Computed values

As measured, TaO2F (Pm-3m) has a bulk modulus of 36 GPa. Calculations on TaO2F [P3_121, #152] with r²SCAN yield a bulk elastic modulus of 122 GPa. With r²SCAN, we obtain for SrNi3B3 [P-1, #2] a bulk elastic modulus of 113 GPa. With r²SCAN, we obtain for NiCu3 [Pm-3m, #221] a bulk elastic modulus of 179 GPa. Calculations on BiSnTe3 [R-3, #148] with r2SCAN+rVV10 yield a bulk elastic modulus of 24 GPa. With r²SCAN, we obtain for Li2Y2Ge2Mo9O24 [R3m, #160] a bulk elastic modulus of 69 GPa. Calculations on MgAl10O16 [R3m, #160] with r²SCAN yield a bulk elastic modulus of 208 GPa. In experiments on ScBO3 (R-3c), the bulk modulus is 166 GPa (synchrotron powder XRD in a diamond anvil cell at room temperature). With r²SCAN, we obtain for calcite-type ScBO3 a bulk elastic modulus of 176 GPa. Calculations on CoPd7Ga4 [Pm, #6] with r²SCAN yield a bulk elastic modulus of 163 GPa. Calculations on Co3Ir [P6_3/mmc, #194] with r²SCAN yield a bulk elastic modulus of 247 GPa. Calculations on Cm6NiSi2 [P-62m, #189] with r²SCAN yield a bulk elastic modulus of 61 GPa. With r²SCAN, we obtain for Be2O(CN2) [P-4m2] a bulk elastic modulus of 161 GPa. Calculations on HoIr2 [Fd-3m, #227] with r²SCAN yield a bulk elastic modulus of 220 GPa.